First-principles data

With r²SCAN, we obtain for Sr2Ir2Cu (Immm) an atomic volume of 22.3 Å³/atom.

Calculations on Sc2TiGeN2 (P63/mmc) with r²SCAN yield an atomic volume of 13.1 Å³/atom.

With r2SCAN+rVV10, we obtain for Ga2BiP (I-42d) an atomic volume of 25.0 Å³/atom.

Calculations on CuInSeS (I212121) with r²SCAN yield an atomic volume of 22.8 Å³/atom.

With r²SCAN, we obtain for Fe2Ir (Cmcm) (treated as non-magnetic) an atomic volume of 11.5 Å³/atom.

With r2SCANh, we obtain for SrZnB2O5 (C2/c) an atomic volume of 10.8 Å³/atom.

Calculations on CuGa3As2Te2 (P-4m2) with HSEsol yield an atomic volume of 24.4 Å³/atom.

With r²SCAN, we obtain for ZrCoBe (Cmcm) an atomic volume of 13.5 Å³/atom.

With r2SCAN+U, we obtain for Y3MoO7 (C2221) an atomic volume of 13.1 Å³/atom.

With r²SCAN, we obtain for FeRu8 (I4/mmm) an atomic volume of 13.4 Å³/atom.

Calculations on zircon-type SmVO4 with r²SCAN yield an atomic volume of 14.0 Å³/atom. When it is measured, the volume is 13.89 Å³/atom (diffraction).

With r²SCAN, we obtain for Ag2CdSiTe2Se2 (C2) an atomic volume of 28.5 Å³/atom.

With r2SCANh, we obtain for ErCuSe2 (P3m1) an atomic volume of 22.6 Å³/atom.

Calculations on HoWC2 (Pnma) with r²SCAN yield an atomic volume of 12.8 Å³/atom.

Calculations on Mg2InN (Cmcm) with HSE06 yield an atomic volume of 16.9 Å³/atom.

With r²SCAN, we obtain for Ba3AlAs3 (Cmce) an atomic volume of 32.9 Å³/atom. Experiment gives it a volume of 32.33 Å³/atom (200 K, diffraction).

Calculations on Hg3BeS4 (I-42m) with rev-vdW-DF2 yield an atomic volume of 22.5 Å³/atom.

With r²SCAN, we obtain for Ta4GaSi (I422) an atomic volume of 16.4 Å³/atom.

With r2SCAN+rVV10, we obtain for PbSe2 (P-3m1) an atomic volume of 26.0 Å³/atom.

With HSE06, we obtain for ordered Zr0.75Ti0.25O2 (Fmm2) an atomic volume of 11.0 Å³/atom.

Calculations on AgAlTeS (Cc) with HSEsol yield an atomic volume of 24.9 Å³/atom.

With optB86b-vdW, we obtain for Pr2NBr2F (Ibam) an atomic volume of 21.3 Å³/atom.

Calculations on MgRhP (P63/mmc) with r2SCAN+rVV10 yield an atomic volume of 16.4 Å³/atom.

With r2SCAN+rVV10, we obtain for Sc6SbSe4 (Cmcm) an atomic volume of 21.2 Å³/atom.

Calculations on Hf4IrTl (P4/mmm) with vdW-DF-cx yield an atomic volume of 20.1 Å³/atom.

With r2SCAN+rVV10, we obtain for Ag4Au4Sn (I4/mmm) an atomic volume of 17.7 Å³/atom.

With r²SCAN, we obtain for Ag2TeO3 (P21/c) an atomic volume of 15.3 Å³/atom. In experiments on it, the volume is 15.13 Å³/atom (diffraction).

With r²SCAN, we obtain for La2Mn2Co15 (R-3m) an atomic volume of 13.4 Å³/atom.

Calculations on Tb2NiMnO6 (P21/c) with r2SCAN+U yield an atomic volume of 10.9 Å³/atom.

With r2SCAN+rVV10, we obtain for Sb3AsTe6 (P21/m) an atomic volume of 33.6 Å³/atom.

With r²SCAN, we obtain for NaPr3Ge4O13 (P-1) an atomic volume of 13.5 Å³/atom.

With r²SCAN, we obtain for Heusler Cu2ZrIn an atomic volume of 16.3 Å³/atom. Experimentally, it has a volume of 16.15 Å³/atom (diffraction).